First-principles data

formula, symmetry, case, experiment, method, remark, result
Pd₅In, P6̄2m, on the lattice of Ag5In, -, r²SCAN, -, mean distance to the nearest neighbour 2.923 Å; mean distance from the Pd site to its 12 nearest neighbours 2.937 Å
Y₄As₃N, Pm3̄m, -, -, HSE06, -, volume 22 Å³ per atom
Hf₄CuGeC₂, P6̄m2, -, -, v2-sregTM, "doubtful: the average over energy may be far from the value at the Fermi level itself, and can even change the other way", density of states within about 0.2 eV of the Fermi level 0.476 states/eV per atom
NaScSeTe, R3m, -, -, mBEEF, -, energy of formation -1.5 eV per atom
orthorhombic BaSi2, Pnma, -, "BaSi2 (Pnma): smallest direct gap = 1.39 eV (film, 500 nm, 295 K, direct absorption edge from photocurrent spectrum)", HSE06, -, calculated smallest direct gap 1.470 eV
TiRuCoGa, F-43m, at 2 GPa, -, HISS, doubtful, calculated band gap 0.8 eV
GaAs, P4₂/mnm, +3.6% biaxial strain in the (001) plane, unstrained GaAs (F-43m): highest zone-centre phonon = 269 cm⁻¹ (far-infrared ellipsometry), GFN1-xTB (tight binding), without LO-TO splitting, top optical phonon 215 cm⁻¹
Cs2RbInF4, P2/m, -, -, r²SCAN, without LO-TO splitting, top optical phonon 230 cm⁻¹
CoWN₂, P6₃mc, -, -, HSE06, not the ground state, energy of formation -0.4 eV per atom
Ga4AlN2As3, R3m, -, -, PBEsol, without LO-TO splitting, top optical phonon 677 cm⁻¹
PtCoO₂ delafossite, -, -, "highest zone-centre phonon = 728 cm⁻¹ (delafossite, A1g, highest of Raman-active modes only, Raman scattering)", r²SCAN, without LO-TO splitting, top optical phonon 731 cm⁻¹
MgSn₂, P6̄2m, -, -, LDA, doubtful, density of states within about 0.2 eV of the Fermi level 0.456 states/eV per atom
ordered Cd₀.₅Zn₀.₅S₀.₇₅Te₀.₂₅, R3m, "-3% biaxial strain in the (0001) plane, other dimensions held", -, SG4, -, "energy relative to the unstrained cell 19.43 meV/atom; mean in-plane stress, positive in tension -4.375 GPa"
VAu3, Pm-3m, -, -, optB88-vdW, -, volume 17 Å³ per atom
Sr₂PdPtO₆, P312, -, -, r²SCAN, -, calculated band gap 1.6 eV
ordered BaMgTe₀.₅Se₁.₅, Pm, -, -, PBEsol, -, longitudinal speed of sound in a polycrystal 3.834 km/s; transverse speed of sound in a polycrystal 2.094 km/s; elastic Debye temperature 228.3 K